cubic strontium fluoride (space group Fm-3m), neutral F vacancy defect (Vac_F), periodic cell with 24 atoms | optB86b-vdW | total spin magnetic moment of the cell: 1 μ_B | highest spin moment of any atom: 0.037 μ_B
6H-ZnS (space group P63mc), neutral S interstitial, 36-atom cell | DFT-PBE | calculated maximum gap around the Fermi energy: 1.601 eV | calculated occupied-unoccupied gap: 1.601 eV; vs lab value: undoped ZnS (6H, P63mc): band gap 3.84 eV
N2 Ta1 V1 (space group Imm2) | MACE-MPA-0 (machine-learned potential) | wavenumber of the lowest-lying optical phonon at the Brillouin zone centre (negative if imaginary): 174.7 cm^-1
Al3 Ga2 Sb5 (space group C2) | DFT-PBEsol | mean Al–neighbor distance (4 nearest neighbors): 2.669 angstrom
rock-salt lead(II) telluride, (110) slab, slab thickness = 9.1 Å | DFT-PBEsol | VBM depth below vacuum: 4.75 eV; vs lab value: PbTe (Fm-3m): ionisation energy 5 eV (photoemission threshold)
rhombohedral germanium monotelluride, neutral O interstitial defect (O_i), 32-atom cell, Ge-rich growth conditions | DFT-PBE | E_f: -0.51 eV
As3 N1 Si3 (space group P63/m), (0001) slab, slab thickness = 3.8 Å | DFT (r2SCAN) | average distance from each atom to its closest neighbor: 2.057 angstrom | vertical distance between the film's topmost and bottommost nuclei: 2.746 angstrom | minimum distance between any two atoms: 1.779 angstrom
Ni2 Pt2 Rh1 Ru1 (space group C2) | DFT-PBE | mean density of states in a window of roughly ±0.4 eV centred on E_F: 1.498 states/eV per atom | spin polarisation of the electronic states near the Fermi level: -8.72 % | highest spin moment of any atom: 0.475 μ_B
Li2Ag4SnGe (space group R-3m), neutral Li-on-Ge antisite, 32-atom cell, from the pure elements | DFT-PBEsol (remark: doubtful) | E_f: -0.13 eV
C2 Hf3 N1 (space group I4/mmm) | DFT-PBEsol | incompressibility: 269 GPa
Hg6 I1 S5 (space group P1), dopants close together | DFT (r2SCAN) (remark: doubtful) | pair binding energy (negative = bound): -1.208 eV
Al1 Ga1 O3 (space group Cc), (010) slab, slab thickness = 8.4 Å | SevenNet-0+D3(BJ) (machine-learned potential) | surface energy: 1.15 J/m²
stannic oxide (space group P3221), (0001) slab, slab thickness = 6.4 Å | SCAN | calculated minimum direct band gap: 1.822 eV; vs lab value: SnO2 (P42/mnm): band gap 3.5 eV (n-type electrode)
Nb1 Se2 Ta1 Te2 (space group Cm) | PBE+D3(BJ) | mean atomic volume: 23.3 Å3/atom
Ge2 S1 Te1 (space group Cm), neutral Te vacancy defect (Vac_Te), -2% biaxial strain in the (100) plane (hexagonal {0001}), 36-atom supercell | DFT-PBEsol | mean outward relaxation of the nearest neighbours around the defect: -0.337 angstrom | maximum atomic displacement in the host lattice: 1.202 angstrom
beta′-molybdenum(VI) oxide, N-on-O substitution (N_O) (site 6 of 6), 1 out of 24 | DFT-PBEsol | substitution energy: 4.69 eV
Ga1 In1 O6 Sc2 (space group P-3m1), (10-10) slab, slab thickness = 8.7 Å | rSCAN (remark: doubtful: it includes the strain energy of another functional's geometry) | surface energy: 1.01 J/m²
B2 Fe1 Ni1 (space group P21/m), (010) slab, slab thickness = 7.5 Å | DFT (r2SCAN) (remark: doubtful: the gap is so narrow that the bands may be crossed or inverted) | calculated minimum direct band gap: 0.201 eV
zinc-blende cadmium sulphide (space group F-43m), (110) slab, slab thickness = 18.7 Å | DFT-PBE | surface energy: 0.36 J/m²
Hf1 O8 Ti1 Zr2 (space group P-42m) | DFT-PBE | mean atomic volume: 11.0 Å3/atom
Al1 B3 P4 (space group P-43m) | PBE+D3(BJ) (remark: doubtful: it includes the strain energy of another functional's geometry) | alloy formation enthalpy from the F-43m parent compounds BP and AlP: 261.7 meV atom⁻¹
Al3 As1 In2 P4 (space group Imm2), (100) slab, slab thickness = 6.0 Å | HSE06@PBE | calculated E_gap: 1.13 eV
Mg2CdZn2O5 (space group Cm) | DFT (r2SCAN) | length of lattice vector a: 5.677 angstrom | cell parameter along the b axis: 3.277 angstrom | cell length c: 13.73 angstrom
Ga1 In3 N4 (space group P-43m), Cd-on-Ga substitution (Cd_Ga), 1 out of 4 | PET-OMAD-S (machine-learned potential) | substitution energy: 2.76 eV
vanadium diantimonide (space group I4/mcm), (101) slab, slab thickness = 8.4 Å | DFT (LDA) | work function Φ: 4.47 eV
As2 Cd2 Eu1 (space group P-3m1), (0001) slab, slab thickness = 7.3 Å | SevenNet-l3i5 (machine-learned potential) | surface energy: 0.39 J/m²
CdZnS2 (space group R3m), (11-20) surface, 3.9 Å film | DFT-PBEsol | calculated minimum direct band gap: 2.396 eV
Ge1 Ni2 Pt2 Si3 (space group Pm) | DFT-PBE | mean density of states in a window of roughly ±0.4 eV centred on E_F: 0.260 states/eV per atom
HZO (space group Pc), (010) slab, slab thickness = 10.1 Å | HSE06@PBE | calculated minimum direct band gap: 5.302 eV
Mo2 S7 Te1 W2 (space group P1), As-on-S substitution (As_S) (site 7 of 7), 1 out of 14 | rVV10 | length of lattice vector a: 3.251 angstrom | cell parameter along the b axis: 5.617 angstrom | cell length c: 13.31 angstrom | mean distance between the dopant and its 3 nearest neighbours: 2.627 angstrom | lattice volume change on a per-atom basis: 0.109 %
Al2 As3 In4 P2 Sb1 (space group P1) | hybrid DFT (HSE06) | calculated E_gap: 1.06 eV
1T-HfS2 (space group P-3m1), sheet, 2 layers | DFT (LDA) | calculated E_gap: 0.86 eV; vs lab value: bulk HfS2 (1T octahedral layered, P-3m1): band gap 1.96 eV